Calculated properties

[B3LYP] natalyite (VNaSi2O6): volume per atom = 11.0 A^3/atom; vs experimental value: volume 10.70 Å³/atom (diffraction)
[r2SCAN0] rock-salt SnTe (Fm-3m): volume per atom = 32.0 A^3/atom; vs experimental value: volume 31.11 Å³/atom (diffraction)